Calculated properties

SiO2 in P6222, +1.5% biaxial strain in the (10-10) plane, other dimensions held by PBE+D3(BJ) => CBM effective mass 0.52 m₀; vs experimental value: SiO2 (amorphous): electron mass 0.5 m_e (film, tunnelling effective mass, thermally grown thin oxide, Fowler-Nordheim tunnelling)
BaSrTi2O6 in P4/mmm, at 1.5 GPa by rev-vdW-DF2 => CBM effective mass 0.57 m₀
Ga$_2$YLaO$_6$ in R32 by DFT-PBEsol => CBM effective mass 0.48 m₀
Ge3Si3N8 in P-6 by DFT-PBE => CBM effective mass 0.37 m₀
Na$_6$AsPO$_8$ in P23, under 2.5 GPa by DFT-PBE => CBM effective mass 0.47 m₀
SnGeSiO$_6$ in P2 by DFT-PBEsol => CBM effective mass 0.50 m₀
Ge$_5$Si in Imm2 by GFN1-xTB (tight binding) (remark: doubtful: the gap is so narrow that the bands may be inverted) => CBM effective mass 0.28 m₀
SnSiO$_4$ in R$\bar{3}$m, under 4 GPa by DFT (r2SCAN) => CBM effective mass 0.60 m₀
Ga$_2$PCl in P$\bar{6}$m2 by rev-vdW-DF2 => CBM effective mass 0.76 m₀
TiPbBa$_2$O$_6$ in Fm$\bar{3}$m by DFT-PBE => CBM effective mass 0.38 m₀
strontium titanate (SrTiO$_3$) in P6$_3$/mmc, +2% uniaxial deformation along [1$\bar{1}$00] by DFT-PBEsol => CBM effective mass 0.66 m₀; vs experimental value: SrTiO3 (Pm-3m): electron mass 1.8 mₑ (roughly, a density-of-states mass, at light doping, below 9 K, from the electronic specific heat, on Nb-doped single crystals)
Ba2CaHf3O9 in P-3m1 by DFT (r2SCAN) => CBM effective mass 0.49 m₀
TaNbO5 in Pmc21, -0.75% uniaxial strain along [010] by DFT-PBE => CBM effective mass 0.76 m₀
MoSe2, sheet, +2.25% biaxial strain in its plane by GFN1-xTB (tight binding) => CBM effective mass 0.57 m₀
GaBAsSb in R3m by optB86b-vdW => CBM effective mass 0.31 m₀
cuprous oxide (Cu$_2$O) in Pn$\bar{3}$m, +2.4% biaxial strain parallel to (001) by DFT (r2SCAN) => CBM effective mass 0.91 m₀; vs experimental value: unstrained Cu2O (cuprite, Pn-3m): electron mass 0.99 m_e (polaron mass, before polaron correction)
ZnMgO$_2$ in Pmmn, +2.4% uniaxial deformation along [001] by DFT (r2SCAN) => CBM effective mass 0.29 m₀
CdInS2Cl in P2/m by DFT (r2SCAN) => CBM effective mass 0.22 m₀
Cd$_3$SeTe$_2$ in Imm2, +2.25% biaxial strain in (001), no Poisson relaxation by DFT-PBE => CBM effective mass 0.04 m₀
SnSi4Ge5 in I-4, -0.5% uniaxial strain along [001] by GFN1-xTB (tight binding) => CBM effective mass 0.32 m₀
wurtzite MgTe in P63mc, +3% uniaxial strain along [1-100] by r2SCAN+rVV10 => CBM effective mass 0.19 m₀
Na4ZnPAs in R3m by DFT-PBEsol => CBM effective mass 0.17 m₀
WMoS4 in R3m, +3% biaxial strain in the (0001) plane, other dimensions held by GFN1-xTB (tight binding) (remark: doubtful: it relaxed to a cell whose proportions differ from the given one's by over 8%) => CBM effective mass 0.79 m₀
Ga$_2$InBN$_4$ in Cm, under 20 GPa by DFT-PBEsol => CBM effective mass 0.26 m₀
Cs6OCl4 in R-3c, -1% uniaxial strain along [0001] by DFT (r2SCAN) => CBM effective mass 0.42 m₀
Mo$_2$W$_2$S$_3$Se$_5$ in Cm, +2% biaxial strain parallel to (100) by r2SCAN+D3(BJ) => CBM effective mass 0.54 m₀
SnSi$_5$C$_6$ in Pm, -1.5% biaxial strain parallel to (001) by GFN1-xTB (tight binding) => CBM effective mass 0.42 m₀
HfSi$_4$C$_5$ in R3m by DFT-PBE => CBM effective mass 0.71 m₀
GeBiSbTe4, 2D slab by DFT-PBE => CBM effective mass 0.09 m₀
MoW$_3$S$_8$ in Imm2 by rev-vdW-DF2 (remark: doubtful) => CBM effective mass 0.54 m₀
TiO2 in Fd-3m, -1.2% biaxial strain in the (001) plane by DFT-PBE => CBM effective mass 0.94 m₀; vs experimental value: unstrained TiO2 (anatase, I41/amd): electron mass 1 m_e (smallest effective mass, slightly oxygen-deficient)
SrGa2TiO6 in R32 by DFT (LDA) => CBM effective mass 1.10 m₀